Computed values

1. NiZrSi2 [No. 123]: MACE-MPA-0 (machine-learned potential) average volume per atom 14.3 Å3/atom
2. MgZn4O5 [R3m]: PET-OMAD-S (machine-learned potential) average volume per atom 11.8 Å3/atom
3. Sr2TiVO6 [P4/mmm]: r2SCAN average volume per atom 11.7 Å3/atom
4. ZnTe [F-43m], +2.4% biaxial strain in the (001) plane: PBE+D3(BJ) average volume per atom 29.2 Å3/atom [measured: unstrained ZnTe (F-43m): volume = 28.22 Å³/atom (diffraction)]
5. Re2Se4Cl5 [P1]: r2SCAN+rVV10 average volume per atom 27.2 Å3/atom
6. ZnSnS2 [No. 160], -2.4% biaxial strain parallel to (0001): LDA average volume per atom 22.1 Å3/atom
7. ZnBeTe2 [No. 115]: SevenNet-l3i5 (machine-learned potential) average volume per atom 26.4 Å3/atom
8. Rb2FeZnF6 [R3m]: PBE+U average volume per atom 15.9 Å3/atom
9. hexagonal pentatantalum trisilicide [No. 193]: PET-OMat-S (machine-learned potential) average volume per atom 16.1 Å3/atom [measured: Ta5Si3 (I4/mcm): volume = 15.76 Å³/atom (diffraction)]
10. sodium metathioborate [No. 26]: MACE-MPA-0 (machine-learned potential) average volume per atom 21.6 Å3/atom [measured: NaBS2 (R-3c): volume = 20.65 Å³/atom (diffraction)]
11. MgRh6P4 [P-6m2], -1% biaxial strain in the (0001) plane: PET-MAD-S 1.6 (machine-learned potential) average volume per atom 13.6 Å3/atom [measured: unstrained MgRh6P4 (P-6m2): volume = 13.69 Å³/atom (diffraction)]
12. MoWO4 [No. 8]: PBE+D3(BJ) average volume per atom 11.5 Å3/atom
13. InBN2 [No. 160]: optB88-vdW average volume per atom 10.7 Å3/atom
14. In2Sr4PN [No. 38]: MACE-MPA-0 (machine-learned potential) average volume per atom 30.0 Å3/atom
15. Nb5Zr [No. 10], +0.75% uniaxial strain parallel to [010]: PBE average volume per atom 18.8 Å3/atom
16. GeSiCSn [P3m1]: optB88-vdW average volume per atom 19.3 Å3/atom
17. SbB4As5 [No. 160]: PBEsol average volume per atom 16.1 Å3/atom
18. Si4Ge3Sn [No. 6]: PET-MAD-S 1.6 (machine-learned potential) average volume per atom 22.7 Å3/atom
19. Mg4VN4 [P-43m], -2.4% biaxial strain in the (001) plane: PBEsol average volume per atom 11.7 Å3/atom
20. Sn2Ge2SSe3 [Pm], -1.5% biaxial strain in the (001) plane: rVV10 average volume per atom 25.6 Å3/atom
21. YH3O3 [No. 173]: PBE (remark: doubtful) average volume per atom 8.8 Å3/atom [measured: YH3O3 (P63/m): volume = 8.59 Å³/atom (diffraction)]
22. NbZrHf2O8 [No. 115], -1.2% biaxial strain parallel to (001): PBEsol average volume per atom 10.5 Å3/atom
23. Hf2ScKO6 [No. 38], at 10 gigapascals: PBE average volume per atom 13.2 Å3/atom
24. NbFeMn2O6 [No. 146]: PBE+U average volume per atom 11.6 Å3/atom
25. Zr3V2S2Se8 [P3m1]: PBE+D3(BJ) average volume per atom 21.5 Å3/atom
26. zinc-blende gallium(III) nitride [No. 216]: AM05 average volume per atom 11.5 Å3/atom [measured: GaN (P63mc): volume = 11.52 Å³/atom (diffraction)]
27. Pd5Ge2Si3 [C2/m], at 2 GPa: PBEsol average volume per atom 15.2 Å3/atom
28. CuLuK2I6 [No. 225]: PBEsol average volume per atom 37.5 Å3/atom
29. Ga2PSb [P-4m2]: PBE average volume per atom 25.2 Å3/atom
30. omega-phase titanium, +0.5% uniaxial strain parallel to [11-20]: spline MEAM (force field) average volume per atom 17.3 Å3/atom [measured: unstrained Ti (P63/mmc): volume = 17.64 Å³/atom (diffraction)]
31. body-centered cubic molybdenum: CHGNet 0.3.0 (machine-learned potential) average volume per atom 15.9 Å3/atom [measured: volume = 15.58 Å³/atom (diffraction)]
32. Hf4CN3 [I4/mmm], at 4 GPa: MACE-MPA-0 (machine-learned potential) average volume per atom 11.6 Å3/atom